Simulation summary

Task: estimate the DFT-LDA result for Hg$_5$S$_3$Se$_2$ (I-4m2).
Answer: arithmetic mean of the Voigt and Reuss shear moduli 15.29 GPa, VRH Young's modulus 42.37 GPa, stiffness matrix element C11 89.22 GPa, stiffness matrix element C12 40.52 GPa, stiffness matrix element C13 56.19 GPa and stiffness matrix element C33 71.31 GPa

Task: estimate the PET-MAD-S 1.6 (machine-learned potential) result for Ta3Nb3AsP5 (Cm).
Answer: arithmetic mean of the Voigt and Reuss shear moduli 99.34 GPa and VRH Young's modulus 249.2 GPa

Q: What does MACE-MPA-0+D3(BJ) (machine-learned potential) give for Na$_2$TaNbO$_6$ (P4/mmm)?
A: The arithmetic mean of the Voigt and Reuss shear moduli is 100.9 GPa, the VRH Young's modulus is 256.9 GPa, the stiffness matrix element C11 is 410.3 GPa, the stiffness matrix element C12 is 76.96 GPa, the stiffness matrix element C13 is 76.13 GPa and the stiffness matrix element C33 is 413.8 GPa.

Task: estimate the PET-OMAD-S (machine-learned potential) result for NaTlSb2Te4 (C2/m).
Answer: arithmetic mean of the Voigt and Reuss shear moduli 17.08 GPa, VRH Young's modulus 43.46 GPa, Poisson's ratio (Hill) 0.272, polycrystalline P-wave velocity 2.914 km/s, transverse sound velocity v$_t$ of the polycrystalline aggregate 1.630 km/s and Debye temperature (elastic) 170.7 K

Task: estimate the DFT (PBE) result for cubic SrTiO$_3$.
Answer: arithmetic mean of the Voigt and Reuss shear moduli 118.3 GPa, VRH Young's modulus 291.3 GPa, stiffness matrix element C11 334.7 GPa, stiffness matrix element C12 103.1 GPa and stiffness matrix element C44 120.1 GPa
Experiment gives it a shear modulus of 116.8 GPa, a Young's modulus of 267 GPa, a C11 of 322 GPa (cubic perovskite, resonant ultrasound spectroscopy), a C12 of 102.5 GPa (single crystal, 293 K, ultrasonic) and a C44 of 123.6 GPa (cubic, single crystal).

Q: What does PET-MAD-S 1.6 (machine-learned potential) give for HfTiC2 (P4/mmm)?
A: The arithmetic mean of the Voigt and Reuss shear moduli is 176.5 GPa, the VRH Young's modulus is 418.7 GPa, the stiffness matrix element C11 is 457.4 GPa, the stiffness matrix element C12 is 127.4 GPa, the stiffness matrix element C13 is 84.87 GPa and the stiffness matrix element C33 is 489.9 GPa.

Q: What does PET-OMat-S (machine-learned potential) give for Zr$_3$MoSi$_4$ (Pm)?
A: The arithmetic mean of the Voigt and Reuss shear moduli is 91.64 GPa and the VRH Young's modulus is 228.9 GPa.

Q: What does MACE-MPA-0 (machine-learned potential) give for Zr4Nb2CN5 (P-3m1)?
A: The arithmetic mean of the Voigt and Reuss shear moduli is 155.3 GPa, the VRH Young's modulus is 394.9 GPa, the stiffness matrix element C11 is 508.8 GPa, the stiffness matrix element C12 is 170.3 GPa, the stiffness matrix element C13 is 173.5 GPa and the stiffness matrix element C33 is 541.3 GPa.

Task: estimate the DFT-LDA result for PbSnCl4 (R-3m).
Answer: arithmetic mean of the Voigt and Reuss shear moduli 9.01 GPa, VRH Young's modulus 24.16 GPa, stiffness matrix element C11 47.47 GPa, stiffness matrix element C12 24.18 GPa and stiffness matrix element C13 23.57 GPa

Task: estimate the PET-OMat-S (machine-learned potential) result for Ti$_3$IrSi$_4$ (Pm).
Answer: arithmetic mean of the Voigt and Reuss shear moduli 68.73 GPa, VRH Young's modulus 179.9 GPa, Poisson's ratio (Hill) 0.309, polycrystalline P-wave velocity 6.229 km/s, transverse sound velocity v$_t$ of the polycrystalline aggregate 3.277 km/s and Debye temperature (elastic) 447.0 K

Task: estimate the MACE-MPA-0 (machine-learned potential) result for cubic GeTe (Fm-3m).
Answer: arithmetic mean of the Voigt and Reuss shear moduli 32.27 GPa, VRH Young's modulus 79.42 GPa, stiffness matrix element C11 143.3 GPa, stiffness matrix element C12 2.03 GPa, stiffness matrix element C44 17.91 GPa and Poisson's ratio (Hill) 0.231
Measurements on GeTe (R3m) find a shear modulus of 20 GPa (resonant ultrasound spectroscopy at room temperature), a Young's modulus of 50.9 GPa (resonant ultrasound spectroscopy at room temperature) and a Poisson's ratio of 0.27 (resonant ultrasound spectroscopy at room temperature).

Task: estimate the SevenNet-l3i5 (machine-learned potential) result for Hf$_2$CN (P4/mmm).
Answer: arithmetic mean of the Voigt and Reuss shear moduli 152.7 GPa, VRH Young's modulus 382.9 GPa, stiffness matrix element C11 444.4 GPa, stiffness matrix element C12 186.9 GPa, stiffness matrix element C13 134.7 GPa and stiffness matrix element C33 534.2 GPa

Q: What does PET-OMat-S (machine-learned potential) give for bcc Fe (Im-3m) (started as bcc)?
A: The arithmetic mean of the Voigt and Reuss shear moduli is 81.40 GPa, the VRH Young's modulus is 199.9 GPa, the energy relative to hcp is -58.34 meV atom⁻¹, the Poisson's ratio (Hill) is 0.228, the polycrystalline P-wave velocity is 5.326 km/s and the transverse sound velocity v$_t$ of the polycrystalline aggregate is 3.162 km/s.
As measured, it has a shear modulus of 81.4 GPa (293 K), a Young's modulus of 197 GPa (refined iron), a Poisson's ratio of 0.29 (Armco iron), a longitudinal speed of sound of 5960 m/s (298 K, Armco iron) and a transverse speed of sound of 3.23 km/s (293 K, isotropic solid).

Task: estimate the PET-OMAD-S (machine-learned potential) result for Zr2HfCN2 (P3m1).
Answer: arithmetic mean of the Voigt and Reuss shear moduli 147.8 GPa, VRH Young's modulus 366.0 GPa, stiffness matrix element C11 422.7 GPa, stiffness matrix element C12 126.7 GPa, stiffness matrix element C13 153.9 GPa and stiffness matrix element C33 386.0 GPa

Q: What does DFT (PBEsol) give for LiBiO$_3$ (R-3c)?
A: The arithmetic mean of the Voigt and Reuss shear moduli is 64.22 GPa, the VRH Young's modulus is 162.6 GPa, the stiffness matrix element C11 is 206.5 GPa, the stiffness matrix element C12 is 76.25 GPa and the stiffness matrix element C13 is 79.23 GPa.

Task: estimate the MACE-MPA-0 (machine-learned potential) result for Ti$_2$PtPdSi$_4$ (Pm) (remark: doubtful: it relaxed to a cell whose proportions differ from the given one's by over 8%).
Answer: arithmetic mean of the Voigt and Reuss shear moduli 38.27 GPa, VRH Young's modulus 102.8 GPa, Poisson's ratio (Hill) 0.344, polycrystalline P-wave velocity 4.885 km/s, transverse sound velocity v$_t$ of the polycrystalline aggregate 2.385 km/s and Debye temperature (elastic) 318.4 K

Task: estimate the MACE-MPA-0 (machine-learned potential) result for Ta2AsP (P-6m2).
Answer: arithmetic mean of the Voigt and Reuss shear moduli 111.8 GPa, VRH Young's modulus 281.0 GPa, stiffness matrix element C11 296.0 GPa, stiffness matrix element C12 126.3 GPa, stiffness matrix element C13 130.5 GPa and stiffness matrix element C33 376.3 GPa

Q: What does PET-OMat-S (machine-learned potential) give for rock-salt PbTe (Fm-3m)?
A: The arithmetic mean of the Voigt and Reuss shear moduli is 17.68 GPa, the VRH Young's modulus is 45.80 GPa, the stiffness matrix element C11 is 90.25 GPa, the stiffness matrix element C12 is 10.86 GPa, the stiffness matrix element C44 is 9.57 GPa and the Poisson's ratio (Hill) is 0.295.
In the lab, it shows a shear modulus of 22.6 GPa, a Young's modulus of 58 GPa, a C11 of 107.95 GPa (single crystal, 303.2 K), a C12 of 7.7 GPa (300 K), a C44 of 13.43 GPa (rock salt, 300 K) and a Poisson's ratio of 0.28 (300 K, ultrasonic pulse-echo).

Q: What does PET-OMat-S (machine-learned potential) give for Zr$_2$Nb$_4$C$_3$ (P-3m1)?
A: The arithmetic mean of the Voigt and Reuss shear moduli is 63.30 GPa, the VRH Young's modulus is 169.9 GPa, the stiffness matrix element C11 is 334.5 GPa, the stiffness matrix element C12 is 101.2 GPa, the stiffness matrix element C13 is 102.9 GPa and the stiffness matrix element C33 is 329.7 GPa.

Task: estimate the MACE-MPA-0 (machine-learned potential) result for Lu2GaAlO6 (Cm).
Answer: arithmetic mean of the Voigt and Reuss shear moduli 58.82 GPa and VRH Young's modulus 152.6 GPa

Task: estimate the PET-OMAD-S (machine-learned potential) result for AlGa$_2$P$_2$As (I-4m2).
Answer: arithmetic mean of the Voigt and Reuss shear moduli 42.24 GPa, VRH Young's modulus 106.7 GPa, stiffness matrix element C11 139.6 GPa, stiffness matrix element C12 29.60 GPa, stiffness matrix element C13 55.99 GPa and stiffness matrix element C33 111.3 GPa

Q: What does PET-OMat-S (machine-learned potential) give for L12 NiAu3 (Pm-3m)?
A: The arithmetic mean of the Voigt and Reuss shear moduli is 25.10 GPa, the VRH Young's modulus is 71.24 GPa, the stiffness matrix element C11 is 165.5 GPa, the stiffness matrix element C12 is 138.0 GPa, the stiffness matrix element C44 is 37.51 GPa and the Poisson's ratio (Hill) is 0.419.

Task: estimate the PET-MAD-S 1.6+D3(BJ) (machine-learned potential) result for YGa2N3 (P-3m1).
Answer: arithmetic mean of the Voigt and Reuss shear moduli 101.6 GPa, VRH Young's modulus 263.3 GPa, stiffness matrix element C11 392.0 GPa, stiffness matrix element C12 161.6 GPa, stiffness matrix element C13 97.94 GPa and stiffness matrix element C33 439.8 GPa

Task: estimate the PET-OMat-S (machine-learned potential) result for La2NiGeO6 (P4/mmm).
Answer: arithmetic mean of the Voigt and Reuss shear moduli 81.60 GPa, VRH Young's modulus 210.5 GPa, stiffness matrix element C11 306.5 GPa, stiffness matrix element C12 87.59 GPa, stiffness matrix element C13 102.4 GPa and stiffness matrix element C33 303.9 GPa